Crystal; Space group; System; Method; Remark; Top optical phonon [cm⁻¹]; observed
Nb2TiRe; P2/m; -; PBEsol; without LO-TO splitting; 257; -
1T-Se2Ti; #164; at a pressure of 1.5 GPa; PBE+D3(BJ); without LO-TO splitting; 322; -
rock-salt BiY; #225; -; PBE; without LO-TO splitting; 138; -
ordered Ta0.5Nb0.5Bi; #8; -; PBEsol; without LO-TO splitting; 216; -
1T-Se2Sn; #164; biaxial ε∥ = -1%, (0001) plane; MACE-MPA-0+D3(BJ) (machine-learned potential); without LO-TO splitting; 217; -
ordered In0.8Al0.2P; #160; -; GFN1-xTB (tight binding); without LO-TO splitting; 372; -
Cu2S; P43212; +0.5% uniaxial strain along [110]; PBEsol; without LO-TO splitting; 340; -
InGa2Sb2As; Imm2; on the lattice of InAl2Sb2As; PET-OMat-S (machine-learned potential); without LO-TO splitting; 233; -
Be; #194; biaxial ε∥ = +0.8%, (0001) plane; PET-MAD-S 1.6 (machine-learned potential); without LO-TO splitting; 658; -
GeN2Zn; #160; -; LDA; without LO-TO splitting; 785; GeN2Zn (Pna21): highest zone-centre phonon 785.9 cm⁻¹ (single crystal, polarized micro-Raman)
Cd2SSe; P-4m2; -; PET-MAD-S 1.6 (machine-learned potential); without LO-TO splitting; 249; -
OZn; #216; under uniaxial strain of +0.8% in the [111] direction; rigid-ion Morse (force field); without LO-TO splitting; 469; unstrained OZn (P63mc): highest zone-centre phonon 551.7 cm⁻¹ (single crystal, 10 K, inelastic neutron scattering)